Calculated properties

Q: What does DFT-r2SCAN give for the (110) surface of PbSnSTe in P21/m (11.0 Å film)?
A: The electron affinity is 3.42 eV.

Q: What does HSEsol give for Ti substituting for Zr in ZrCuGe in Pnma (1 in 8)?
A: The density of states within about 0.4 eV of the Fermi level is 0.323 states/eV per atom.

Q: What does DFT (LDA) give for Br substituting for S (site 2 of 2) in TaS2 in R-3m (1 in 16)?
A: The substitution energy is 0.26 eV.

Task: estimate the HSEsol result for a neutral selenium vacancy (Vac_Se) (next to 1 V and 2 W) in a sheet of WMoVSe6 (periodic cell with 27 atoms).
Answer: net spin moment of the cell 3 μB and largest spin moment on one atom 1.762 μB

Q: What does MGGAC give for cubic CuZnBi in F-43m?
A: The density of states within about 0.4 eV of the Fermi level is 0.306 states/eV per atom.

Q: What does DFT (LDA) give for a 2D sheet of rhombohedral titanium ditelluride in R-3m (4 layers thick)?
A: The work function is 5.18 eV.
Experiment gives TiTe2 (1T-CdI2 type, P-3m1) a work function of 5.5 eV ((001) face, very-low-energy electron diffraction).

Q: What does r²SCAN+D4 give for the (11-20) facet of trigonal BaBi2O6 in P-31m (11.2 Å thick)?
A: The ionization energy is 7.25 eV.

Task: estimate the v2-sregTM result for a (100) film of Hf4Fe (about 12 Å thick).
Answer: magnetic moment 0.03 μB per atom

Task: estimate the DFT (LDA) result for cubic NiAl7 in Fm-3m (remark: doubtful).
Answer: density of states within about 0.4 eV of the Fermi level 0.461 states/eV per atom

Q: What does PET-MAD-S 1.6 (machine-learned potential) give for cadmium on the thallium site (CdTl) (site 1 of 2) in monoclinic ScTl2SbTe4 in P2/m (1 in every 8 substituted)?
A: The substitution energy is 0.49 eV.

Q: What does DFT-PBEsol give for BaPt4B4 in I4/m?
A: The lowest optical phonon at the zone centre (negative if imaginary) is 78.43 cm⁻¹.

Task: estimate the DFT-HSE06 result for monoclinic AlVNb2O8 in Cm.
Answer: largest spin moment on one atom 1.827 μB

Task: estimate the DFT-r2SCAN result for tetragonal MoPd12Au3 in P4/mmm.
Answer: lattice constant a 3.941 Å and lattice constant c 15.84 Å

Q: What does DFT-r2SCAN give for hexagonal ZrNbRuC in P-6m2?
A: The lattice constant a is 3.144 Å and the lattice constant c is 13.65 Å.

Task: estimate the MS-B86bl result for a neutral silicon-on-tin antisite defect (SiSn) in hexagonal Nb4C2SiSn in P-6m2 (periodic cell with 32 atoms).
Answer: density of states within about 0.4 eV of the Fermi level 0.456 states/eV per atom

Q: What does r²SCAN+rVV10 give for lead on the phosphorus site (PbP) (3-fold site) in orthorhombic MgP2 in Cmce (1 in every 48 substituted)?
A: The substitution energy is 2.21 eV.